| Compound | Space group | System | Method | Remark | Result | measured |
|---|---|---|---|---|---|---|
| wurtzite AlP | - | - | r2SCAN | - | lattice parameter a 3.863 Å; cell parameter along the c axis 6.342 Å | - |
| rhombohedral sodium chromium selenide (NaCrSe₂) | #166 | Mg substituting for Na, on 1 of 7 sublattice sites | LDA | doubtful: the moment doesn't fit the electron count, so bands are partly filled on this k-mesh | net magnetic moment of the simulation cell (spin only) 21.51 Bohr magnetons; largest local spin magnetic moment μ_spin 2.800 Bohr magnetons | - |
| Janus SnSSe | P3m1 | - | PBE+D3(BJ) | - | calculated largest energy gap near the Fermi level 0.774 eV; calculated HOMO-LUMO gap 0.774 eV | SnSSe (alloy, P-3m1): band gap = 1.59 eV (nanostructure, diffuse reflectance) |
| orthorhombic PtSi | - | (001) surface, d_slab = 15.0 Å | PBEsol | - | WF 4.82 eV | PtSi (Pnma): work function = 5.4 eV (300 K) |
| orthorhombic barium silicide (BaSi) | #63 | (001) surface, d_slab = 22.5 Å | PET-OMat-S (machine-learned potential) | - | surface energy σ 0.46 J/m^2 | - |
| trigonal manganese iron telluride (MnFeTe₂) | #164 | (101̄0) surface, d_slab = 14.1 Å | PBEsol | - | WF 4.66 eV | - |
| magnesium oxide (MgO) | - | neutral Mg vacancy defect, 54-atom supercell | WC | - | calculated largest energy gap near the Fermi level 4.998 eV; calculated HOMO-LUMO gap 0.000 eV | undoped MgO (Fm-3m): band gap = 7.7 eV (approximate) |
| fluorite-type CoSi₂ | #225 | neutral Si vacancy defect, Si-rich limit, 48-atom supercell | PBE | - | E_form 2.23 eV | - |
| monoclinic Nb-Mo compound Nb₂Mo₃ | #12 | - | SevenNet-0 (machine-learned potential) | - | V/N 16.8 A^3/atom | - |
| GeSb₂SeTe₃ | - | two-dimensional crystal | PBE | - | lattice parameter a 4.203 Å; thickness t measured between outermost atomic centres 11.06 Å | - |
| chalcostibite CuSbS₂ | #62 | (100) surface, d_slab = 6.0 Å | r2SCAN+rVV10 | - | surface energy σ 0.61 J/m^2 | - |
| monoclinic tantalum tin selenide (TaSnSe₄) | #10 | - | vdW-DF-C09 | - | V/N 24.6 A^3/atom | - |
| trigonal yttrium fluoride (YF₃) | #164 | (101̄0) surface, d_slab = 10.2 Å | PBE0@PBE | - | calculated Eg 10.00 eV | - |
| orthorhombic lithium vanadium aluminum oxide (Li₂VAlO₄) | #59 | (100) surface, d_slab = 10.1 Å | HSE06+D3(BJ) | - | ionization potential 4.38 eV | - |
| trigonal ordered W₀.₇₅Mo₀.₂₅SeTe | #156 | neutral Se vacancy defect (site 4 of 4), 36-atom supercell | rev-vdW-DF2 | - | mean outward NN displacement Δr around the defect -0.043 Å; maximum host-atom displacement 0.045 Å | - |
| Ge7Si5 | Cm | - | SevenNet-0 (machine-learned potential) | - | bulk elastic modulus 67 GPa | - |
| CaMg2Sb2 | P-3m1 | (0001) surface, 7.5 Å film | PBEsol | - | mean NN distance 2.856 Å; vertical distance between the film's topmost and bottommost nuclei 5.012 Å; separation of the closest pair of atoms 2.750 Å | - |
| W₂MoS₅Se | - | neutral W vacancy defect (next to 5 S and 1 Se) in a sheet, 27-atom supercell | revPBE | doubtful | electron affinity (EA) 5.31 eV | - |
| aluminum arsenide (AlAs) | - | (110) slab, ~10 Å thick, outermost As replaced by N | PBE | - | mean NN distance 2.177 Å; thickness t measured between outermost atomic centres 6.709 Å; nearest-neighbor distance between a substituted site and the rest of the film 1.871 Å | - |
| monoclinic cadmium tin oxide (CdSn₅O₆) | #6 | two-dimensional crystal, 2 ML | PBE+D3(BJ) | - | calculated Eg 0.52 eV | - |
| β-Sn₃N₄ | - | - | PBE+D3 | - | V/N 17.4 A^3/atom | - |
| orthorhombic ordered InBr₀.₅I₀.₅ | #38 | two-dimensional crystal, 3 ML | rev-vdW-DF2 | - | mean NN distance 3.132 Å; thickness t measured between outermost atomic centres 16.11 Å; avg. interlayer spacing 6.247 Å | - |
| monoclinic MgCd₂C₃N₆ | #12 | - | PBEsol | - | calculated Eg 2.43 eV | - |
| 1T-TiTe₂ | - | two-dimensional crystal, 1L | PBE | - | electronic DOS in a window of about ±0.2 eV centered on the Fermi energy 0.486 states/eV per atom | - |